DFT results

According to HSE, Cu<sub>2</sub>CsP in I4<sub>1</sub>/amd (at 1 GPa) has a computed bandgap energy of 1.7 eV. According to HSE, Rh<sub>5</sub>Ta in Cmmm (-0.5% biaxial strain in the (010) plane) has a computed bandgap energy of 0.0 eV. At the r2SCAN+rVV10 level, SnCdGe<sub>2</sub>P<sub>3</sub>As in P1 shows a computed bandgap energy of 0.0 eV. According to HSE06+D3, La2SnCl2 in R-3m has a computed bandgap energy of 0.5 eV. According to GW (G0W0@r2SCAN), AlAsSSe<sub>3</sub> in P1 (+0.8% uniaxial strain along [010]) has a computed bandgap energy of 2.5 eV. According to WC, Cu<sub>4</sub>Au<sub>3</sub>Si in P4/mmm (at 9 GPa) has a computed bandgap energy of 0.0 eV. At the HISS level, Fe<sub>2</sub>WCSn in P4/mmm shows a computed bandgap energy of 0.0 eV. According to r2SCAN0, Ru<sub>2</sub>As<sub>2</sub>TeSe in P-1 (at 4 GPa) has a computed bandgap energy of 2.5 eV. According to HSE, Ni2CuIn5 in Imm2 (at 4 GPa) has a computed bandgap energy of 0.0 eV. Experiment gives unstrained Bi2S3 (orthorhombic, Pnma) a band gap of 1.3 eV. According to optB88-vdW, Bi<sub>2</sub>S<sub>3</sub> (bismuth trisulfide) in Pccn (+2.4% biaxial strain in the (001) plane, other dimensions held) has a computed bandgap energy of 1.7 eV. At the DFT-LDA level, ZrSn2S4Se2 in Cm (+1.6% uniaxial strain along [010]) shows a computed bandgap energy of 0.5 eV. According to GW (G0W0@HSE06), Al<sub>2</sub>SeSCl<sub>2</sub> in Pm (-1.2% uniaxial strain along [010]) has a computed bandgap energy of 6.0 eV. According to ωB97X, C<sub>2</sub>H<sub>12</sub>B<sub>2</sub>N<sub>2</sub> in P2<sub>1</sub>/c (at 2 GPa) has a computed bandgap energy of 12.6 eV. At the vdW-DF-C09 level, GeTiO3 in I4/m shows a computed bandgap energy of 1.6 eV. At the HSE level, Cu2CdO4 in I41/a (remark: doubtful: two programs disagree under PBEsol) shows a computed bandgap energy of 1.7 eV. According to GGA-PBEsol, Sn<sub>2</sub>Nb<sub>6</sub>As in P-62m has a computed bandgap energy of 0.0 eV. At the DD-RSH-CAM level, C<sub>4</sub>H<sub>12</sub>F<sub>4</sub>O<sub>2</sub>S<sub>2</sub>Pb<sub>2</sub> in P-1 (at 4.5 GPa) shows a computed bandgap energy of 6.7 eV. According to HISS, NbAu7 in Fm-3m has a computed bandgap energy of 0.0 eV. According to GW (G0W0@HSE06), WMo<sub>3</sub>O<sub>12</sub> in Cm (+2% biaxial strain in the (001) plane) has a computed bandgap energy of 3.9 eV. At the HSE06+D3 level, C12H8N2O4 in P-1 (at 2 GPa) shows a computed bandgap energy of 3.4 eV. According to HSE, Hf<sub>6</sub>NO in R-3 (at 1.5 GPa) has a computed bandgap energy of 0.0 eV. At the rSCAN level, Ga<sub>2</sub>AuAgSe<sub>4</sub> in I-4 (+2.25% uniaxial strain along [100]) shows a computed bandgap energy of 0.2 eV. In experiments on AgCuS (room-temperature orthorhombic (beta), Cmc21), the band gap is 0.9 eV (optical diffuse reflectance). According to mBEEF, AgCuS (copper silver sulfide) in Pnma has a computed bandgap energy of 0.8 eV. According to HSE03, Ni<sub>3</sub>PdTi<sub>2</sub>HfP<sub>4</sub> in Pm (on the lattice of HfTi2PdNi3As4) has a computed bandgap energy of 0.0 eV.